Calculated properties

crystal & space group & case & method & remark & result & experiment \\
\hline
tetragonal SrTiO$_{3}$ & P4mm & - & DFT (PBE) & - & calculated band-gap energy 1.84 eV & SrTiO3 (perovskite): band gap = 3.2 eV (n-type anode, band-gap light photon energy) \\
SrCaPCl & P4/mmm & - & DFT (PBEsol) & - & crystallographic density D$_{x}$ 3.079 g cm⁻³; ⟨d$_{NN}$⟩ 2.851 Å; cell parameter a 4.285 Å; c-axis lattice parameter 5.702 Å; average distance from the Cl site to its 6 nearest neighbors 2.970 Å & - \\
tetragonal Co$_{3}$Pt$_{2}$Ni$_{3}$ & P4mm & - & WC & - & net magnetization 1.00 μB/atom & - \\
tetragonal ScAlO$_{3}$ & P4/mbm & - & r2SCAN meta-GGA & - & CBM effective mass 0.81 m₀ & - \\
monoclinic Al$_{2}$B$_{3}$N$_{3}$P$_{2}$ & Cm & 5 GPa & HSE03 & - & calculated lowest direct bandgap 2.140 eV & - \\
rhombohedral AgSbO$_{3}$ & R-3c & - & DFT (PBE) & - & calculated band-gap energy 0.00 eV & AgSbO3 (phase not stated): band gap = 2.58 eV \\
monoclinic LuScSi$_{2}$O$_{7}$ & C2/m & ordered C2 structure with 67% unlike-atom pairs & DFT (PBEsol) & doubtful: a label or description may not fit the structure that was computed & energy difference ΔE with respect to the C2 arrangement having 100% dissimilar-atom pairs 0.299 meV per atom & - \\
Ba3WO6 & R-3 & - & PET-MAD-S 1.6+D3(BJ) (machine-learned potential) & - & C$_{44}$ 20.10 GPa; ν$_{H}$ 0.376; longitudinal wave velocity of the polycrystalline aggregate 4.508 km s⁻¹; v$_{t}$ (polycrystal) 2.011 km s⁻¹; Debye temperature (elastic) 256.7 K & - \\
wurtzite GaSb & - & under uniaxial strain of +2.4% in the [11-20] direction & DFT (PBEsol) & without LO-TO splitting & highest optical phonon frequency at Γ 218 cm-1 & unstrained GaSb (zinc blende, F-43m): highest zone-centre phonon = 225.6 cm⁻¹ (Raman scattering) \\
tetragonal Sr$_{2}$CoAg & P4/mmm & - & PET-OMat-S (machine-learned potential) & - & C$_{44}$ 14.51 GPa; ν$_{H}$ 0.267; longitudinal wave velocity of the polycrystalline aggregate 2.986 km s⁻¹; v$_{t}$ (polycrystal) 1.685 km s⁻¹; Debye temperature (elastic) 185.2 K & - \\
orthorhombic CuGaSe$_{2}$ & Pmn2$_{1}$ & (100)-plane biaxial strain: +1% & PET-MAD-S 1.6 (machine-learned potential) & - & strain energy 1.421 meV per atom; ⟨σ$_{∥}$⟩ (tension positive) 1.056 GPa & - \\
beta-Si3N4 & P63/m & - & DFT (PBE) & without LO-TO splitting & highest optical phonon frequency at Γ 1027 cm-1 & highest zone-centre phonon = 1047 cm⁻¹ (Raman) \\